First-principles data

Calculations on a sheet of 1T-tantalum carbosulfide [P-3m1] (1-layer) with LDA yield a calculated bandgap energy of 0.0 eV.

Calculations on the (100) surface of LaAg2Si2 [I4/mmm] (6.4 Å film) with r²SCAN yield a calculated bandgap energy of 0.0 eV.

With PBEsol, we obtain for the FrAsSe$_{3}$(100) surface [P2$_{1}$] (thickness t = 19.8 Å) a calculated bandgap energy of 0.9 eV.

Calculations on Ba$_{3}$ScTi$_{2}$O$_{9}$ [P-3m1] with HSE06 (remark: doubtful: the cell isn't fully relaxed) yield a calculated bandgap energy of 0.0 eV.

Calculations on the (001) surface of MgCd4O5 [I4/m] (9.2 Å film) with r²SCAN yield a calculated bandgap energy of 0.8 eV.

With HSE06, we obtain for a (001) film of Pd$_{2}$Au$_{5}$Ag$_{2}$ (≈8-Å-thick layer with the outermost Au substituted by Zn, indices in the ordered crystal's lattice basis) a calculated bandgap energy of 0.0 eV.

Calculations on La$_{4}$Pd$_{2}$Ag$_{5}$ [P2/m] with HSE06 yield a calculated bandgap energy of 0.0 eV.

Calculations on a (10-11) film of IrPd2Sn4 (about 11 Å thick (on the ordered crystal's own axes), with Ga for the outermost Sn) with PBEsol yield a calculated bandgap energy of 0.0 eV.

With MVS, we obtain for CeYAg$_{4}$In$_{2}$ [P4/mmm] a calculated bandgap energy of 0.0 eV.

Calculations on the BaPt$_{2}$As$_{2}$(100) surface [I4/mmm] (thickness t = 8.9 Å) with HSEsol yield a calculated bandgap energy of 0.0 eV.

Calculations on the TaCoAl$_{2}$(110) surface [P4/mmm] (thickness t = 10.0 Å) with LDA yield a calculated bandgap energy of 0.0 eV.

Calculations on RhAg$_{2}$Zn$_{5}$ [I4/mmm] with N12 yield a calculated bandgap energy of 0.0 eV.

With HSE06, we obtain for CdHgZn$_{3}$Te$_{5}$ [R3m] a calculated bandgap energy of 1.2 eV.

Calculations on monoclinic indium orthoniobate with evGW0@r2SCAN yield a calculated bandgap energy of 5.0 eV.

With GW (G0W0 from PBE), we obtain for CoPTe [Pca21] a calculated bandgap energy of 0.9 eV.

With HSE06, we obtain for the Zr$_{4}$MnRh$_{3}$(110) surface [P4/mmm] (thickness t = 6.8 Å) a calculated bandgap energy of 0.0 eV.

With r2SCAN+SOC, we obtain for the (11-20) surface of Ba2Ga3Si [P-6m2] (6.5 Å film) a calculated bandgap energy of 0.0 eV.

Calculations on the Hf$_{2}$C(001) surface [Fd-3m] (thickness t = 13.8 Å) with r²SCAN yield a calculated bandgap energy of 0.0 eV.

With HSE06, we obtain for Pt4Cu3Al3 [P3m1] a calculated bandgap energy of 0.0 eV.

Calculations on the platinum monosilicide(100) surface [I4/mcm] (thickness t = 8.2 Å) with r²SCAN yield a calculated bandgap energy of 0.0 eV. When bulk PtSi (phase not stated) is measured, the band gap is 0 eV (metallic, no gap).

Calculations on Bi$_{2}$In$_{2}$Te$_{5}$S [Pm] with HSE06+D3(BJ) yield a calculated bandgap energy of 0.5 eV.

Calculations on LaHfSbO$_{6}$ [P312] with TM yield a calculated bandgap energy of 3.6 eV.

Calculations on the LaPtGe$_{3}$(100) surface [I4mm] (thickness t = 9.0 Å) with PBEsol yield a calculated bandgap energy of 0.0 eV.

With HSE06, we obtain for the (100) surface of TiTaW4 [Cmmm] (4.5 Å film) a calculated bandgap energy of 0.0 eV.

With HSE06, we obtain for the copper(II) hexafluorozirconate(001) surface [C2/m] (thickness t = 4.1 Å) (remark: doubtful) a calculated bandgap energy of 5.0 eV.

With HSE06, we obtain for the HgIn$_{2}$PbCl$_{4}$(010) surface [C2/m] (thickness t = 8.7 Å) a calculated bandgap energy of 2.9 eV.

With HISS, we obtain for BaPdIn [P-62m] a calculated bandgap energy of 0.0 eV.

With HSE06, we obtain for LiCuIn$_{4}$P$_{2}$S$_{4}$ [Pmn2$_{1}$] a calculated bandgap energy of 1.4 eV.

Calculations on Ti$_{2}$Nb$_{5}$Pd [I4/mmm] with r2SCAN-L yield a calculated bandgap energy of 0.0 eV.

Calculations on the pyrite palladium dinitride(001) surface [Pa-3] (thickness t = 12.1 Å) with HSE06 yield a calculated bandgap energy of 0.0 eV.

With HISS, we obtain for the (110) surface of SrSnO3 [Cmcm] (9.2 Å film) a calculated bandgap energy of 4.2 eV. Experiment gives bulk SrSnO3 (Pnma) an optical gap of 4.1 eV (roughly, an indirect gap, at an unstated temperature).

With SCAN+rVV10, we obtain for the (001) surface of LaFeSi2 [Cmcm] (10.0 Å film) a calculated bandgap energy of 0.0 eV.